At the r2SCAN level, Li2ScMgSnSb [P3m1] shows a Λ_50 at 300 K (phonon BTE, r2SCAN) of 21.4 nm, a Γ_4ph/Γ_total of heat-carrying phonons at 300 K (r2SCAN, BTE) of 6.8 % and a κ_L/κ_L,bulk for a grain size of 50 nm (r2SCAN, 300 K) of 66 %.
At the r2SCAN level, VS [P63/mmc] shows a V/N of 15.7 Å³ per atom. Measurements on it find a volume of 14.21 Å³/atom (diffraction).
At the r2SCAN level, PdTl [P63/mmc] shows an elastic shear modulus of 21 GPa and an elastic modulus (E) of 59 GPa.
At the r²SCAN, from the optical spectrum level, Pt3Te26 [C2/m, no. 12] (wavelength: 633, thickness: 10) shows a Drude plasma energy ħω_p of 3.82 eV.
At the PBE0 level, ZnSiO3 ilmenite shows a bandgap calculated with the PBE0 hybrid functional of 6.70 eV.
According to phonons at Γ and the response to a field (r²SCAN), AuGaTe2 [Ibam] (temperature: 600, bands: hse06, carriers: electrons, doping: 19) has a static relative permittivity supplied to AMSET of 10.9 and an effective polar-optical-phonon (POP) energy of 24 meV.
At the r²SCAN+rVV10 level, the (11-20) surface of K2Sr6Cd7Ge39 [R3] (remark: may be polar) shows a surface energy per unit area of 0.79 J m⁻².
At the r²SCAN+U level, MgVO3 [P-1] (temperature: 600) shows a four-phonon scattering fraction for heat-carrying modes at 600 K from the Boltzmann transport equation with r2SCAN+U of 8.5 % and a phonon mean free path at 50% cumulative lattice thermal conductivity at 600 K (BTE, r2SCAN+U) of 14.6 nm.
At the HSE06 level, Cs2CuP [Cmcm] (temperature: 300) shows a component of the lattice thermal conductivity tensor along c at 300 K (DFT-HSE06, BTE) of 0.66 W/(m·K).
According to r²SCAN+rVV10, NaLaO2 [I41/amd, no. 141] (temperature: 300) has a max. principal κ_L (300 K, BTE, r2SCAN) of 5.07 W/(m·K), a mean κ_lat at 300 K with no phonon–isotope scattering (r2SCAN phonon BTE) of 4.94 W/(m·K), a Γ_4ph/Γ_total of heat-carrying phonons at 300 K (r2SCAN, BTE) of 17.0 %, a Λ_50 at 300 K (phonon BTE, r2SCAN) of 38.2 nm, a lattice contribution to the thermal conductivity along a at 300 K (Boltzmann transport, r2SCAN functional) of 5.07 W/(m·K) and a phonon thermal conductivity along b at 300 K from r²SCAN Boltzmann transport calculations of 5.07 W/(m·K).
At the r²SCAN, harmonic level, Li2ScHO2 [P-3m1] (element: H) shows a frequency of the lowest-lying optic mode at the Brillouin-zone centre (r²SCAN, imaginary taken as negative) of 154 cm⁻¹, a max. phonon frequency at q = 0 (r2SCAN, without NAC) of 935 cm⁻¹, a softest cell-doubling zone-boundary phonon in r2SCAN (imaginary frequencies given as negative) of 58 cm⁻¹, a wavenumber of the largest imaginary mode at the r²SCAN level (written as negative, 0 if absent) of 0 cm⁻¹, a maximum phonon frequency (r2SCAN) of 1040 cm⁻¹ and an avg. phonon freq. (DFT, r2SCAN) of 417 cm⁻¹.
At the r2SCAN level, PtC [Fm-3m, no. 225] shows a volumetric mass density of 15.63 g/cc, a signed distance to the hull of all other phases (positive above) of 1452 meV atom⁻¹, an atomisation energy per atom of 5.18 eV/atom and a DOS at the Fermi level of 0.48 per eV per atom.